Simulation summary

hexagonal B1 Fe6 Si2 (space group P$\bar{6}$2m)
functional: HSE06
volume per atom: 11 Å³ per atom

tetragonal Be1 Mn1 O2 (space group I$\bar{4}$2d)
functional: r2SCAN
remark: not the ground state
magnetic moment per atom: 1.2 Bohr magnetons per atom

cubic Co1 Mo1 Nb1 Ru1 (space group F$\bar{4}$3m), uniaxial [111] strain of +1.2%
functional: AM05
computed bandgap energy: 0.0 eV

PdNb2Se6 (space group C2/m), -0.5% biaxial strain in the (100) plane
functional: r²SCAN+D3(BJ)
DOS within ~0.2 eV of E$_F$: 0.152 states/eV per atom
strain energy per atom: 0.387 meV atom⁻¹
average in-plane stress (tensile positive): -0.577 GPa

rhombohedral Co1 F6 Pt1 (space group R$\bar{3}$)
functional: PBEsol+U
maximum site-projected spin moment: 2.790 μB

fluorite-type FeSi$_2$
functional: r2SCAN
ρ: 4.877 g/cm³
average nearest-neighbor distance ⟨d$_{NN}$⟩: 2.314 Å
unit-cell parameter a: 5.343 Å
shortest distance between iron and a neighbouring atom: 2.314 Å
experimental value: a = 5.43 Å (γ, cubic CaF2 type, metastable phase); FeSi2 (Cmce): density 4.94 g/cm³ (298 K, X-ray density)

monoclinic Bi1 In2 Sb1 Te6 (space group Cm)
functional: rev-vdW-DF2
enthalpy of formation: -0.2 eV per atom

Pd3Ni13 (space group P-6m2), at 10 GPa
functional: SOGGA
magnetic moment per atom: 0.6 Bohr magnetons per atom

ordered SnSe$_{0.5}$Te$_{0.5}$, 2D sheet
functional: HSE12s
remark: doubtful
electron band mass: 0.16 m_0

cubic Nb (space group Im$\bar{3}$m), biaxially strained by -1.6% in the (110) plane
functional: r²SCAN+rVV10
volume per atom: 18 Å³ per atom
experimental value: unstrained Nb (Im-3m): volume 17.98 Å³/atom (diffraction)

MgSbTe2I (space group C2/m)
functional: PBEsol
Debye characteristic temperature from elastic data: 177.1 K

Hf3Pt2NiGe3 (space group P3m1)
functional: PBEsol
bulk elastic modulus: 160 GPa

monoclinic As1 Ca3 Hg2 P3 (space group Cm)
functional: WC
remark: doubtful: it includes the strain energy of another functional's geometry
enthalpy of formation: -0.7 eV per atom

ZrTi2V6 (space group C2/m), at 15 GPa
functional: SevenNet-l3i5 (machine-learned potential)
volume per atom: 14 Å³ per atom

PtCu5 (space group P2/m)
functional: PBEsol
computed bandgap energy: 0.0 eV

rhombohedral Pt2 S6 V1 (space group R$\bar{3}$), non-spin-polarized
functional: mBEEF
remark: doubtful: it includes the strain energy of another functional's geometry
relative energy vs. FM start: 434.5 meV per V atom

tetragonal Al1 Co1 Cu1 Ru1 (space group P4mm), under +6.75% shear between [001] and [110]
functional: HSE06
remark: doubtful: the run may have ended in a false, metastable or unconverged electronic or spin state
magnetic moment per atom: 0.6 Bohr magnetons per atom

rhombohedral Bi1 La1 Sb1 Y1 (space group R3m), uniaxial [11$\bar{2}$0] strain of +1%
functional: r2SCAN
DOS within ~0.2 eV of E$_F$: 0.105 states/eV per atom
strain energy per atom: 0.715 meV atom⁻¹
applied uniaxial stress (σ > 0 for tension): 0.697 GPa

cubic Au1 Co4 Ta1 (space group F$\bar{4}$3m)
functional: MACE-MPA-0 (machine-learned potential)
enthalpy of formation: -0.1 eV per atom

tetragonal Ca1 Ga1 O1 Y2 (space group P4/mmm)
functional: MACE-MPA-0 (machine-learned potential)
bulk elastic modulus: 74 GPa

cubic Co1 O6 P1 Sr2 (space group Fm$\bar{3}$m)
functional: PBEsol
bulk elastic modulus: 176 GPa

tetragonal Bi4 S1 Sc5 (space group I4/mmm)
functional: r2SCAN
ρ: 7.153 g/cm³
average nearest-neighbor distance ⟨d$_{NN}$⟩: 2.822 Å
unit-cell parameter a: 4.163 Å
unit-cell edge length c: 29.27 Å
mean distance between the bismuth site and the 6 closest atoms: 2.976 Å

monoclinic Br1 Ca2 N2 (space group C2/c), biaxially strained by +1% in the (010) plane
functional: v2-sregTM
remark: doubtful: the average over energy may be far from the value at the Fermi level itself, and can even change the other way
DOS within ~0.2 eV of E$_F$: 0.389 states/eV per atom

tetragonal Ba1 La2 Nb2 O9 (space group I4/mmm)
functional: PBEsol
remark: doubtful
hole effective mass m$_h$* harmonically averaged over directions: 1.740 m_0